HfN (space group Fm-3m) (lattice fixed to that of TiN) was studied in MACE-MPA-0 (machine-learned potential), where its vL (polycrystal) equals 7.238 km/s, its transverse acoustic velocity vT in polycrystalline form equals 3.680 km/s and its Debye temperature from elastic constants equals 579.2 K. Measurements on unstrained HfN (B1, Fm-3m) find a Debye temperature of 421 K (calorimetric, computed per mole of metal atoms, not per mole of all atoms, low-temperature specific heat).
CdSn2Se2Te (space group C2/c) (C2 order with 56% unlike pairs) was studied in rev-vdW-DF2, where its vL (polycrystal) equals 3.403 km/s, its transverse acoustic velocity vT in polycrystalline form equals 1.904 km/s and its Debye temperature from elastic constants equals 205.8 K.
Within SevenNet-l3i5 (machine-learned potential), SnS (space group Fm-3m) (on the lattice of PbS) is found to have a vL (polycrystal) of 3.812 km/s, a transverse acoustic velocity vT in polycrystalline form of 2.119 km/s and a Debye temperature from elastic constants of 233.9 K. In experiments on unstrained SnS (Pnma), the longitudinal speed of sound is 3715 m/s (ultrasonic pulse echo) and the transverse speed of sound is 1701 m/s, or 1.701 km/s (ultrasonic pulse echo). In experiments on unstrained SnS (orthorhombic, Pnma), the Debye temperature is 270 K (80 K).
Within DFT-LDA, Hg2SSe (space group P3m1) (remark: doubtful) is found to have a vL (polycrystal) of 3.086 km/s, a transverse acoustic velocity vT in polycrystalline form of 1.051 km/s and a Debye temperature from elastic constants of 119.2 K.
Within DFT (PBEsol), Hg4SeS3 (space group P-43m) (remark: doubtful) is found to have a vL (polycrystal) of 3.144 km/s, a transverse acoustic velocity vT in polycrystalline form of 1.331 km/s and a Debye temperature from elastic constants of 150.7 K.
Lu4As3P (space group Pm-3m) was studied in DFT (PBEsol) (remark: doubtful), where its vL (polycrystal) equals 4.390 km/s, its transverse acoustic velocity vT in polycrystalline form equals 2.674 km/s and its Debye temperature from elastic constants equals 316.0 K.
Within MACE-MPA-0 (machine-learned potential), HfPbSr2O6 (space group Fm-3m) is found to have a vL (polycrystal) of 5.754 km/s, a transverse acoustic velocity vT in polycrystalline form of 3.187 km/s and a Debye temperature from elastic constants of 429.9 K.
Within DFT (PBE), rock-salt GeSe (space group Fm-3m) is found to have a vL (polycrystal) of 4.636 km/s, a transverse acoustic velocity vT in polycrystalline form of 2.867 km/s and a Debye temperature from elastic constants of 331.5 K.
AlFeO3 (space group R32) was studied in DFT (PBEsol), where its vL (polycrystal) equals 8.588 km/s, its transverse acoustic velocity vT in polycrystalline form equals 4.681 km/s and its Debye temperature from elastic constants equals 742.6 K.
Within DFT (PBE), NiSi (space group Pmmn) is found to have a vL (polycrystal) of 6.469 km/s, a transverse acoustic velocity vT in polycrystalline form of 3.260 km/s and a Debye temperature from elastic constants of 479.3 K. Measurements on NiSi (Pnma) find a Debye temperature of 497 K (single crystal, calorimetric, T^3 term of the low-temperature specific heat).
ZnNi3 (space group Pm-3m) was studied in MACE-MPA-0 (machine-learned potential), where its vL (polycrystal) equals 5.365 km/s, its transverse acoustic velocity vT in polycrystalline form equals 2.778 km/s and its Debye temperature from elastic constants equals 410.6 K.
Within GFN1-xTB (tight binding), W (space group Im-3m) is found to have a vL (polycrystal) of 5.135 km/s, a transverse acoustic velocity vT in polycrystalline form of 2.807 km/s and a Debye temperature from elastic constants of 361.7 K. Experimentally, it has a longitudinal speed of sound of 5.17 km/s, a transverse speed of sound of 2.873 km/s and a Debye temperature of 400 K (bcc).
Within SevenNet-l3i5 (machine-learned potential), Fe2TaTi (space group Fm-3m) is found to have a vL (polycrystal) of 5.063 km/s, a transverse acoustic velocity vT in polycrystalline form of 2.103 km/s and a Debye temperature from elastic constants of 296.0 K.
Pt3La3As4 (space group I-43d) was studied in PET-MAD-S 1.6 (machine-learned potential), where its vL (polycrystal) equals 3.830 km/s, its transverse acoustic velocity vT in polycrystalline form equals 1.985 km/s and its Debye temperature from elastic constants equals 235.5 K.
Ru2TaTi (space group Fm-3m) was studied in MACE-MPA-0 (machine-learned potential), where its vL (polycrystal) equals 5.029 km/s, its transverse acoustic velocity vT in polycrystalline form equals 2.227 km/s and its Debye temperature from elastic constants equals 302.3 K.
Within DFT (PBEsol), CoSi (space group P2_13) (lattice fixed to that of RhSi) is found to have a vL (polycrystal) of 4.281 km/s, a transverse acoustic velocity vT in polycrystalline form of 3.126 km/s and a Debye temperature from elastic constants of 429.8 K. Measurements on unstrained CoSi (B20, P213) find a Debye temperature of 625 K (from elastic constants).
SnBaSO6 (space group F-43m) was studied in DFT (PBE), where its vL (polycrystal) equals 6.458 km/s, its transverse acoustic velocity vT in polycrystalline form equals 3.934 km/s and its Debye temperature from elastic constants equals 554.6 K.
Within GFN1-xTB (tight binding), GaP (space group F-43m) (lattice fixed to that of InP) is found to have a vL (polycrystal) of 4.633 km/s, a transverse acoustic velocity vT in polycrystalline form of 2.996 km/s and a Debye temperature from elastic constants of 327.7 K. As measured, unstrained GaP (sphalerite, F-43m) has a Debye temperature of 446 K.
Within MACE-MPA-0 (machine-learned potential), In5CuO8 (space group F-43m) is found to have a vL (polycrystal) of 5.054 km/s, a transverse acoustic velocity vT in polycrystalline form of 2.556 km/s and a Debye temperature from elastic constants of 355.2 K.
Within SevenNet-0 (machine-learned potential), Bi2Na (space group Fd-3m) is found to have a vL (polycrystal) of 2.137 km/s, a transverse acoustic velocity vT in polycrystalline form of 0.797 km/s and a Debye temperature from elastic constants of 82.63 K.
rock-salt SnTe (space group Fm-3m) was studied in DFT (r2SCAN), where its vL (polycrystal) equals 3.678 km/s, its transverse acoustic velocity vT in polycrystalline form equals 2.211 km/s and its Debye temperature from elastic constants equals 228.3 K. Measurements on it find a longitudinal speed of sound of 3.005 km/s, a transverse speed of sound of 1750 m/s, or 1.75 km/s (ultrasonic pulse echo) and a Debye temperature of 150 K (rock salt, 300 K).
K2TaNbO6 (space group Fm-3m) was studied in PET-OMAD-S (machine-learned potential), where its vL (polycrystal) equals 7.602 km/s, its transverse acoustic velocity vT in polycrystalline form equals 4.434 km/s and its Debye temperature from elastic constants equals 628.0 K.
PbSe (space group Fm-3m) (lattice fixed to that of PbS) was studied in PET-OMAD-S (machine-learned potential), where its vL (polycrystal) equals 3.468 km/s, its transverse acoustic velocity vT in polycrystalline form equals 1.659 km/s and its Debye temperature from elastic constants equals 188.1 K. In experiments on unstrained PbSe (Fm-3m), the transverse speed of sound is 1750 m/s (300 K, ultrasonic pulse-echo). In experiments on unstrained PbSe (NaCl type, Fm-3m), the longitudinal speed of sound is 3220 m/s. In experiments on unstrained PbSe (cubic, Fm-3m), the Debye temperature is 138 K (single crystal).
ST12 Ge was studied in DFT (PBE), where its vL (polycrystal) equals 4.409 km/s, its transverse acoustic velocity vT in polycrystalline form equals 2.759 km/s and its Debye temperature from elastic constants equals 324.7 K. In the lab, Ge (Fd-3m) shows a longitudinal speed of sound of 5.18 km/s (293 K). In the lab, Ge (cubic, Fd-3m) shows a transverse speed of sound of 3.2 km/s. In the lab, Ge (diamond type, Fd-3m) shows a Debye temperature of 360 K.
Within PET-OMat-S (machine-learned potential), rock-salt YSb (space group Fm-3m) is found to have a vL (polycrystal) of 4.152 km/s, a transverse acoustic velocity vT in polycrystalline form of 2.313 km/s and a Debye temperature from elastic constants of 247.1 K.
HgMg2Li (space group Fm-3m) was studied in MACE-MPA-0 (machine-learned potential), where its vL (polycrystal) equals 3.420 km/s, its transverse acoustic velocity vT in polycrystalline form equals 1.840 km/s and its Debye temperature from elastic constants equals 227.4 K.
Within PET-MAD-S 1.6 (machine-learned potential), In3P2Sb (space group C222) is found to have a vL (polycrystal) of 4.226 km/s, a transverse acoustic velocity vT in polycrystalline form of 2.272 km/s and a Debye temperature from elastic constants of 247.1 K.
Within PET-MAD-S 1.6 (machine-learned potential), L12 Pt3Ag (space group Pm-3m) is found to have a vL (polycrystal) of 3.752 km/s, a transverse acoustic velocity vT in polycrystalline form of 1.589 km/s and a Debye temperature from elastic constants of 213.7 K.
Li2Se (space group Fm-3m) was studied in PET-OMat-S (machine-learned potential), where its vL (polycrystal) equals 5.035 km/s, its transverse acoustic velocity vT in polycrystalline form equals 2.950 km/s and its Debye temperature from elastic constants equals 371.6 K.
Within DFT (PBEsol), L10 FeNi (space group P4/mmm) is found to have a vL (polycrystal) of 6.199 km/s, a transverse acoustic velocity vT in polycrystalline form of 3.384 km/s and a Debye temperature from elastic constants of 509.0 K. Measurements on FeNi (alloy, Fm-3m) find a Debye temperature of 419 K (from elastic constants, from low-temperature single-crystal elastic constants).
Within PET-OMat-S (machine-learned potential), CoFe (space group Pm-3m) (lattice fixed to that of TiCo) is found to have a vL (polycrystal) of 5.427 km/s, a transverse acoustic velocity vT in polycrystalline form of 2.775 km/s and a Debye temperature from elastic constants of 391.0 K.
Within MACE-MPA-0 (machine-learned potential), In3Te4 (space group Fd-3m) is found to have a vL (polycrystal) of 2.986 km/s, a transverse acoustic velocity vT in polycrystalline form of 1.272 km/s and a Debye temperature from elastic constants of 131.1 K.